DFT results

| formula | symmetry | functional | volume [Å³ per atom] | observed |
|---|---|---|---|---|
| hexagonal Al3BC | #194 | r2SCAN meta-GGA | 12 | - |
| tetragonal AgZnPO4 | #82 | r2SCAN meta-GGA | 14 | AgZnPO4 (P21/c): volume = 14.08 Å³/atom (296 K, diffraction) |
| tetragonal NaAgBr2 (sodium silver bromide) | #123 | r2SCAN meta-GGA | 25 | - |
| orthorhombic ScSiB3O8 | #19 | r2SCAN meta-GGA | 9 | - |
| tetragonal EuTe2 (europium telluride) | #140 | r²SCAN+rVV10 | 32 | - |
| hexagonal U3ZrSb5 (uranium zirconium antimonide) | #193 | r²SCAN+rVV10 | 26 | - |
| Li2Au | P6/mmm | r2SCAN meta-GGA | 15 | - |
| orthorhombic ReAlSi (rhenium aluminum silicide) | #63 | r2SCAN meta-GGA | 13 | - |
| tetragonal LiFeSe2 (lithium iron selenide) | #122 | r²SCAN+rVV10 | 23 | - |
| rhombohedral intermetallic Y9Ir7 | #148 | r2SCAN meta-GGA | 22 | - |
| rhombohedral ordered Hg0.5Zn0.5Te | #160 | r²SCAN+rVV10 | 31 | - |
| cubic intermetallic ScCr2Ga | #225 | r²SCAN+rVV10 | 16 | - |
| LaInSb2 | P4/nmm | r2SCAN meta-GGA | 30 | - |
| orthorhombic BaMgH4 (barium magnesium hydride) | #63 | r²SCAN+rVV10 | 13 | - |
| Lu3AlS6 | R3 | DFT (PBEsol) | 21 | - |
| trigonal Pb2InSe2I | #156 | r²SCAN+rVV10 | 32 | - |